Simulation summary

phonons at Γ and the response to a field (r²SCAN) predicts that In4Se3 (Pnnm) (temperature: 600, bands: hse06, carriers: holes, doping: 19) has a static permittivity, as AMSET was given it of 25.8 and a polar phonon's effective energy of 15 meV.

r2SCAN predicts that rhombohedral Re6Cu3LiTe3S8 (R-3c) has a formation energy of -0.5 eV per atom.

r2SCAN predicts that trigonal Mg2YCa3C6P4 (P3m1) has a net magnetic moment of 0.0 μB per atom.

r2SCAN gives tetragonal Au3Cu2Fe3 (P4/mmm) a formation energy of 0.0 eV per atom.

r2SCAN predicts that rhombohedral Ac4SbS3 (R-3m) has a density of 7.55 g/cm³, a cohesive energy of 5.26 eV/atom and a states at Fermi level of 0.452 per eV per atom.

r2SCAN predicts that monoclinic Sn3In14Mg3Y4N24 (Cm) has a formation energy of -0.5 eV per atom.

r²SCAN+rVV10 gives hexagonal Pt2PdTe3 (P63/mmc) a formation energy of -0.3 eV per atom.

r²SCAN+rVV10 gives monoclinic CdCs2GeTe4 (C2/c) a bulk modulus of 18 GPa.

r²SCAN+U+rVV10 predicts that tetragonal Mg4CuO5 (I4/m) has a volume of 9 Å³ per atom.

r2SCAN predicts that trigonal Be4HgTeSe3 (P3m1) has a net magnetic moment of 0.0 μB per atom.

r2SCAN predicts that cubic HfSc3N4 (Pm-3m) has a volume of 11 Å³ per atom.

r²SCAN with the gap of HSE06, with independent particles gives orthorhombic HfGeS3 (Pnma) a film's extinction coefficient k at 193 nm of 1.78 and a film's refractive index n at 193 nm of 2.47.

the Bethe-Salpeter equation (on r²SCAN's bands) gives triclinic H8SiBC4N (P-1) a binding energy of the lowest singlet exciton by the Bethe-Salpeter equation of 0.674 eV, a height of the first bright exciton above the lowest singlet of 0.000 meV, a separation of the lowest singlet from the first that isn't dark of 0.000 meV, a total oscillator strength of the first bright exciton of 0.83 per nm³, a best-polarised oscillator strength of the first bright exciton of 2.5 per nm³ and a height of the lowest singlet exciton above the lowest triplet of 979.3 meV.

Boltzmann equation in r²SCAN gives triclinic Zr15Mg4O34 (P-1) (temperature: 300) a mean lattice thermal conductivity in r2SCAN at 300 K of 1.82 W/(m K), a lattice thermal conductivity in its worst direction at 300 K by the Boltzmann equation in r2SCAN of 1.68 W/(m K), a ratio of the best direction's lattice thermal conductivity to the worst's at 300 K by the Boltzmann equation in r2SCAN of 1.17, a mean width of the phonons, as a share of their frequency, at 300 K by the Boltzmann equation in r2SCAN of 5.33 % and a share of the lattice thermal conductivity that is tunnelling between modes at 300 K by the Boltzmann equation in r2SCAN of 59.14 %.

Boltzmann equation in r²SCAN predicts that AlSi2C2N (P3m1) (temperature: 300, grain: 20) has a mean lattice thermal conductivity at 300 K by the Boltzmann equation in r2SCAN of 264.95 W/(m K), a lattice thermal conductivity in its worst direction at 300 K by the Boltzmann equation in r2SCAN of 214.00 W/(m K), a ratio of the best direction's lattice thermal conductivity to the worst's at 300 K by the Boltzmann equation in r2SCAN of 1.36, a mean width of the phonons, as a share of their frequency, at 300 K by the Boltzmann equation in r2SCAN of 0.16 %, a share of the lattice thermal conductivity that is tunnelling between modes at 300 K by the Boltzmann equation in r2SCAN of 0.19 % and a mean lattice thermal conductivity in r2SCAN at 300 K in grains of 20 nm of 30.5 W/(m K).

DD-r²SCANH with spin-orbit coupling predicts that hexagonal HfTl2Si3O9 (P63/m) has an excess of the least direct gap over the band gap by DD-r2SCANH of 0.00 eV.

PBEsol predicts that orthorhombic TaTiO4 (Pmc21) has a density of 6.70 g/cm³, an energy above competing phases of 106 meV/atom and a states at Fermi level of 0.62 per eV per atom.

r2SCAN predicts that cubic BePt6Ir2Si3 (F-43m) has a calculated band gap of 0.0 eV.

r2SCAN predicts that the tetragonal Pt7ScCa2P3 (114) surface (I-4m2) has a surface energy of 1.3 J/m².

r2SCAN gives the orthorhombic SiO2 (011) surface (Immm) (remark: may be polar) a surface energy of 0.8 J/m². In experiments on SiO2 (phase not stated), the mean surface energy is 0.287 J/m².

r²SCAN+rVV10 gives CaSO4 (I-42m) a volume of 12 Å³ per atom. When CaSO4 (Cmcm) is measured, the volume is 12.73 Å³/atom (diffraction).

HSE06 with independent particles, at long wavelengths gives tetragonal InMg2AgTe4 (I-42m) a long-wave birefringence by independent particles on HSE06's bands of 0.026 and a long-wave refractive index by independent particles on HSE06's bands of 2.50.

r2SCAN predicts that the β-WSnO4 (201) surface has an ionization potential of 6.6 eV.

r2SCAN predicts that tetragonal Al3AgSr (I4mm) has a bulk modulus of 64 GPa.